Formula  Symmetry  Case  Theory  Remark  Result  expt.
LaNbO4  I41/a  (001) surface, 11.5 Å film  PBE0@PBE  -  EA 1.8 eV  -
HfZrN2  P-1  neutral N vacancy (next to 2 Hf and 4 Zr), 32-atom cell, from the pure elements  GGA-PBE  -  energy of formation 3.0 eV  -
Al5InAs5P  Cm  -  GGA-PBE  -  empirically estimated Vickers hardness 5.765 GPa; longitudinal acoustic velocity (polycrystalline average) 5.554 km s⁻¹; transverse wave speed cT in a polycrystalline solid 3.173 km s⁻¹; θD from elastic constants 364.3 K  -
rutile GeO₂  -  (1 0 0) facet, film 6.6 angstroms in thickness  PBEsol+D3(BJ)  -  calculated band gap 2.4 eV  bulk GeO2 (rutile, P42/mnm): band gap 4.68 eV (10 K, optical absorption)
InN  -  (11-20) facet, film 3.5 angstroms in thickness  GGA-PBE  -  EA 4.4 eV  InN (P63mc): electron affinity 5.8 eV
Zn₂Cd₃BeS₆  P3m1, #156  neutral vacant S site (site 5 of 6), supercell size: 36 atoms  PBE0@PBE  -  calculated largest gap near EF 2.857 eV; calculated ε(lowest unoccupied) − ε(highest occupied) 2.857 eV  -
Al₄CuRu  P4/nmm, #129  Ru-site Mn, 1-in-4 replacement  MACE-MPA-0 (machine-learned potential)  -  substitution energy 1.5 eV  -
Na₃BSeS₂  C2/c, #15  -  r²SCAN+D3(BJ)  -  formation enthalpy -1.1 eV/atom  -
PbSn₃SeS₃  P4/mmm, #123  -  PET-MAD-S 1.6 (machine-learned potential)  -  bulk modulus B0 54 GPa  -
CdI2-type FeBr₂  -  two-dimensional crystal, number of layers: 1  DFT-LDA  -  E_vac − EF 5.1 eV  -
FeBr₃  R-3, #148  neutral native Br interstitial, supercell size: 32 atoms  DFT-LDA  doubtful  total magnetization of the cell 0.070 μB; highest spin moment of any atom 3.564 μB  -
MgSiN₂  R-3m, #166  (11-20) facet, film 7.1 angstroms in thickness  r²SCAN+rVV10  -  calculated minimum direct band gap 1.728 eV  MgSiN2 (Pna21): smallest direct gap 6.35 eV (film, optical transmittance)